DFT results

Formula & Space group & System & Method & Remark & Result & measured \\
\hline
Hf3CN(11-23) surface & R-3 & - & DFT (r2SCAN) & - & surface energy γ 2.07 J/m^2 & - \\
Li5AgTa2Te8 & I-4m2 & - & DFT (r2SCAN) & - & net spin moment 0.00 Bohr magnetons per atom & - \\
Be2SnSiP4 & I-4 & - & DFT (r2SCAN) & - & phononic thermal conductivity κ_ph parallel to the crystallographic a axis at room temperature from the BTE at the r2SCAN level 46.24 W/mK; κ_lat,b (300 K, BTE, r2SCAN) 46.24 W/mK; lattice thermal conductivity along the c axis at room temperature (BTE, r2SCAN) 36.88 W/mK; MFP below which phonons contribute 50% of κ_lat at room temperature (r²SCAN, BTE) 511.4 nm; isotopically pure average lattice thermal conductivity at room temperature (r2SCAN, BTE) 47.48 W/mK; proportion of heat-carrying phonon scattering due to four-phonon interactions in an r2SCAN BTE calculation at room temperature 4.7 % & - \\
Cd2Si3Se8 & P-4 & - & DFT (r2SCAN) & - & heat of formation -0.57 eV atom⁻¹ & - \\
Ba2HgTe3 & Pnma & - & DFT (r2SCAN) & - & mass density 6.20 g/cm³; energy relative to competing phases 13 meV per atom; cohesive energy per atom 3.36 eV atom⁻¹ & - \\
CrBS3 & R-3c & - & r²SCAN+rVV10 & - & net spin moment 0.00 Bohr magnetons per atom & - \\
AgCuAl2Te4 & I-4 & - & r²SCAN+rVV10 & - & phononic thermal conductivity κ_ph parallel to the crystallographic a axis at room temperature from the BTE at the r2SCAN level 4.18 W/mK; κ_lat,b (300 K, BTE, r2SCAN) 4.18 W/mK; lattice thermal conductivity along the c axis at room temperature (BTE, r2SCAN) 3.40 W/mK; MFP below which phonons contribute 50% of κ_lat at room temperature (r²SCAN, BTE) 132.9 nm; isotopically pure average lattice thermal conductivity at room temperature (r2SCAN, BTE) 3.96 W/mK; proportion of heat-carrying phonon scattering due to four-phonon interactions in an r2SCAN BTE calculation at room temperature 20.0 % & - \\
half-Heusler HfPtGe(111) surface & - & - & DFT (r2SCAN) & - & surface energy γ 1.85 J/m^2 & - \\
Li2SiSb & P4/mmm & - & r²SCAN, for the best-conducting or the mean polarisation & - & lowest plasmon energy (best-conducting or mean polarization) 14.79 eV & - \\
BPH4(010) surface & P212121 & - & r²SCAN+rVV10 & - & ionization energy 6.83 eV & - \\
Ti6Be2BC6 & R-3m & - & DFT (PBEsol) & - & mass density 4.55 g/cm³; energy relative to competing phases 95 meV per atom; N(E_F) 0.20 per eV per atom & - \\
Ni2RhIr2(015) surface & Immm & - & DFT (r2SCAN) & - & vacuum work function 5.18 eV & - \\
SrIn2Se2S2 & F222 & - & DD-r²SCANH with spin-orbit coupling & - & E_g^dir − E_g (DD-r2SCANH) 0.08 eV & - \\
Bi6WO12 & R-3 & temperature: 300 & r²SCAN+rVV10 & - & lattice thermal conductivity along the most conductive direction at room temperature (BTE, r2SCAN) 2.49 W/mK; isotopically pure average lattice thermal conductivity at room temperature (r2SCAN, BTE) 1.96 W/mK; proportion of heat-carrying phonon scattering due to four-phonon interactions in an r2SCAN BTE calculation at room temperature 13.1 %; MFP below which phonons contribute 50% of κ_lat at room temperature (r²SCAN, BTE) 14.3 nm; phononic thermal conductivity κ_ph parallel to the crystallographic a axis at room temperature from the BTE at the r2SCAN level 1.69 W/mK; κ_lat,b (300 K, BTE, r2SCAN) 1.69 W/mK & - \\
Na4Li7MgSn4 & P-43m & - & DFT (r2SCAN) & - & rigidity modulus 19 GPa; Young's modulus E 46 GPa & - \\
Cs4CdBi2 & R-3m & temperature: 300 & Boltzmann equation in the hybrid HSE06 & - & average lattice thermal conductivity at room temperature (HSE06) 0.38 W/mK; smallest eigenvalue of κ_lat (HSE06, phonon BTE, T = 300 K) 0.29 W/mK; max/min LTC anisotropy at room temperature (DFT-HSE06 + BTE) 1.44; average phonon broadening relative to mode frequency at room temperature from the BTE with the HSE06 hybrid functional 4.89 %; proportion of lattice thermal conductivity due to interband phonon tunnelling at room temperature (Boltzmann transport, HSE06) 13.06 % & - \\
SrCaNi2H6 & Fm-3m & - & r²SCAN, from the optical spectrum & - & free-carrier plasma energy 5.05 eV & - \\
InGaF6 & Pn-3 & - & DFT (r2SCAN) & - & computed minimum direct band gap 5.52 eV & - \\
SrPt2Al & R-3m & (0001) surface & DFT (PBEsol) & - & surface energy γ 1.01 J/m^2 & - \\
rutile TiO2 & - & - & r²SCANh & without LO-TO splitting & maximum zone-center phonon frequency (no LO-TO splitting) 829 cm-1 & highest zone-centre phonon = 826 cm⁻¹ (rutile, Raman-active B2g mode) \\
Ta2W3Si10 & I4/mmm & - & r²SCAN, with independent particles & - & Im(ñ) of the film at 365 nm 2.35; refractive index n of the film at 365 nm 4.12 & - \\
In3GaSeS3 & Pm & - & r²SCAN+rVV10 & - & atomic volume 23.6 Å3/atom & - \\
Mg3Sb2 & I41/acd & temperature: 300 & Boltzmann equation in r²SCAN & - & average κ_L at room temperature (BTE, r2SCAN) 2.76 W/mK; lattice contribution to the thermal conductivity along the least conducting axis at room temperature, calculated by solving the BTE with the r²SCAN functional 2.48 W/mK; r2SCAN Boltzmann-transport lattice thermal conductivity anisotropy (highest/lowest direction) at room temperature 1.17; mean fractional phonon linewidth ⟨Γ/ω⟩ at room temperature from r²SCAN 1.6 %; proportion of the phonon thermal conductivity due to interband tunnelling at room temperature in r2SCAN 11 % & Mg3Sb2 (P-3m1): thermal conductivity = 2.08 W/(m K) (295 K) \\
LuBO3(110) surface & Cmcm & - & DFT (r2SCAN) & - & ionization energy 6.44 eV & - \\